C6H7NO3S (P21/c): calculated and measured properties

Volume. Calculations give 9.16 Å³/atom with r2SCAN+rVV10. Measurements give 9.46 Å³/atom (120 K, diffraction).